First-principles data

rhombohedral SrFeBi2O6 (R3, no. 146) was studied in PET-OMat-S (machine-learned potential), where its shear modulus (VRH average) equals 38.51 GPa, its Hill-averaged Young's modulus equals 103.1 GPa, its elastic stiffness c11 equals 175.1 GPa, its elastic stiffness c12 equals 111.1 GPa, its elastic stiffness c13 equals 72.41 GPa and its elastic stiffness c33 equals 127.0 GPa.
Within DFT-LDA, orthorhombic Li5PS4Cl2 (Amm2, no. 38) (-3% uniaxial strain along [010]) is found to have a hole conductivity effective mass (directional harmonic mean) of 1.120 m_0.
rhombohedral Ru3Ir2Ni2 (R-3m, no. 166) was studied in DFT-LDA, where its density of states N(E) averaged over approximately E_F ± 0.2 eV equals 1.286 states/eV per atom.
Within PET-OMAD-S (machine-learned potential), GaB3P2Sb2 (Amm2) is found to have a bulk modulus B of 105 GPa.
PbSn2HgS4 (P2/m) was studied in GGA-PBEsol, where its calculated energy gap equals 0.00 eV.
rhombohedral CdBi2S4 (R-3m, no. 166) (+1.5% uniaxial strain along [1-100], other dimensions held) was studied in rev-vdW-DF2, where its hole conductivity effective mass (directional harmonic mean) equals 1.076 m_0, its strain energy per atom equals 1.344 meV atom⁻¹ and its axial stress under uniaxial loading (tensile positive) equals 1.315 GPa.
Within HSE, Ba3NiO4 (R-3c) (+0.5% biaxial strain in the (0001) plane) is found to have a calculated energy gap of 3.44 eV.
trigonal Pt2Pd3Si4 (P3m1, no. 156) (at 2.5 GPa) was studied in HISS, where its density of states N(E) averaged over approximately E_F ± 0.2 eV equals 0.242 states/eV per atom.
Within GGA-PBEsol, tetragonal Hf2Ti2MoIr3 (I-4m2, no. 119) (+1% biaxial strain in the (001) plane) is found to have a strain energy per atom of 3.625 meV atom⁻¹ and a mean in-plane stress σ_∥ (positive = tensile) of 3.831 GPa.
Within HSE06@PBE, a sheet of Sb4S3Se3 (remark: doubtful) is found to have a conduction band minimum below the vacuum level of 4.22 eV.
Within r²SCAN+D3(BJ), trigonal HfSn4Se10 (P-3m1, no. 164) (-0.75% biaxial strain in the (0001) plane) is found to have a calculated minimum direct band gap of 1.229 eV.
Within PBEsol+DMFT, Ni2CuTe6 (C2/m) is found to have a largest screened d-shell local moment in the paramagnetic phase of 0.054 μB, a maximum instantaneous local moment of a d shell of 1.005 μB and a quasiparticle mass renormalization of 1.073.
trigonal MgCdHg2Se4 (P3m1, no. 156) was studied in DFT-LDA, where its formation energy per atom equals -0.53 eV/atom.
Within r²SCAN, tetragonal Ti4RuAu (P4/mmm, no. 123) (+3.6% uniaxial strain along [001]) is found to have an average Poisson strain of -1.100 %.
Within PBEsol+SOC, tetragonal PuGa (I4/mmm, no. 139) (+2.25% uniaxial strain along [110]) is found to have a magnetization M of 2.49 μ_B/atom.
Measurements on HgI (I4/mmm) find a band gap of 2.37 eV (at 300 K, by optical absorption, on a single crystal). HgI (I4/mmm) (-1% biaxial strain in the (001) plane) was studied in DD-r²SCANH, where its calculated energy gap equals 2.53 eV.
Within MACE-MPA-0+D3(BJ) (machine-learned potential), InGa6As7 (R3) is found to have an average volume per atom of 23.6 Å³ per atom.
orthorhombic Ag2AsOF5 (Imm2, no. 44) was studied in WC, where its m_e* equals 0.54 m_0.
In the lab, NpGa3 (Pm-3m) shows an ordered moment of 1.5 μB (for Np, Mössbauer spectroscopy). Within PBEsol+SOC, AuCu3-type NpGa3 is found to have a maximum site-projected spin moment of 3.357 μB and a maximum on-site orbital magnetic moment (absolute value) of 2.475 μB.
tetragonal MoNi2Zn (P4/mmm, no. 123) was studied in WC (remark: doubtful: it includes the strain energy of another functional's geometry), where its formation energy per atom equals -0.17 eV/atom.
rhombohedral ZnB2SiO6 (R-3, no. 148) was studied in HSE, where its calculated minimum direct band gap equals 7.343 eV.
Within HSE, Ca3Bi3As2PS3 (Cm) is found to have a formation energy per atom of -0.98 eV/atom.
Within MACE-MPA-0 (machine-learned potential), orthorhombic TaCu3 (Pmmn, no. 59) is found to have a θ_D from the mean sound velocity of 320.6 K.
Within mBEEF, CsCl-type VRu (+2.4% uniaxial strain along [111]) is found to have a density of states N(E) averaged over approximately E_F ± 0.2 eV of 1.581 states/eV per atom, an average v_F of 3.224 10⁵ m/s, a strain energy per atom of 5.914 meV atom⁻¹ and an axial stress under uniaxial loading (tensile positive) of 5.872 GPa.